Compound & Space group & System & Method & Remark & Result & expt. \\
\hline
C$_{6}$H$_{4}$F$_{8}$N$_{2}$O$_{6}$ & P-1 & +0.8% biaxial strain in the (100) plane & HSE06+D3 & - & lattice constant a 5.012 Å; lattice constant b 6.378 Å; lattice constant c 9.089 Å; density 2.061 g/cm³; mean distance to the nearest neighbour 1.260 Å; shortest distance from O to its first shell of neighbours 1.199 Å & - \\
Co$_{8}$NiAg & P3m1 & - & PBEsol & - & volume 11 Å³ per atom & - \\
AlGa3O6 & R3 & +1% biaxial strain in the (0001) plane & PBEsol & - & volume 10 Å³ per atom & - \\
Gd3O & P6322 & - & r2SCAN & - & density of states within about 0.2 eV of the Fermi level 0.584 states/eV per atom; spin polarisation near the Fermi level 44.65 %; shear modulus (Hill average) 33.16 GPa; Young's modulus (Hill average) 85.04 GPa; elastic constant C11 110.5 GPa; elastic constant C12 52.14 GPa & - \\
ordered Hg$_{0.75}$Zn$_{0.25}$S & P-43m & P-42m order & PET-OMat-S (machine-learned potential) & - & energy relative to the P-43m order 0.000 meV/atom & - \\
Hf$_{2}$IrPtCu$_{2}$Al$_{2}$ & P-4m2 & on the lattice of Ti2IrPtCu2Al2 & LDA & - & density of states within about 0.2 eV of the Fermi level 0.481 states/eV per atom & - \\
C6H9TlF3NO & P21/c & - & HSE06+D3(BJ) & - & volume 10 Å³ per atom & - \\
D022 VPt3 & I4/mmm & - & LDA & - & volume 14 Å³ per atom & volume 14.58 Å³/atom (diffraction) \\
HgGeTe & C2/m & - & PBEsol & - & formation energy 0.0 eV per atom & - \\
Aurivillius-phase BaBi$_{2}$Nb$_{2}$O$_{9}$ & - & - & WC & doubtful: it includes the strain energy of another functional's geometry & formation energy -2.3 eV per atom & - \\
AlGaO$_{3}$ & C2/c & +0.8% biaxial strain in the (001) plane & r2SCAN & - & longest distance from Ga to its first shell of neighbours 1.891 Å; strain normal to the (001) plane -0.618 % & - \\
V$_{3}$SnO$_{8}$ & P2 & - & rMS-RPBEl & - & reflectance at 589 nm 15.73 %; refractive index at 589 nm 2.306; extinction coefficient at 589 nm 0.126; refractive index at 193 nm 2.157; extinction coefficient at 193 nm 1.378 & - \\
HfSiO$_{4}$ & Cmmm & - & PBEsol & - & static dielectric constant 22 & HfSiO4 (amorphous): static permittivity 11 \\
ordered Mg$_{0.2}$Cd$_{0.8}$O & I4/m & -2% uniaxial strain along [100] & r2SCAN & - & energy relative to the unstrained cell 2.569 meV/atom; uniaxial stress, positive in tension -3.252 GPa & - \\
Sn$_{2}$H$_{2}$Cl$_{4}$ & P2$_{1}$/c & - & PBE0-1/3 & - & calculated band gap 5.8 eV & - \\
ordered Ta$_{0.25}$Nb$_{0.75}$CoP & Pm & - & r2SCAN & - & volume 13 Å³ per atom & - \\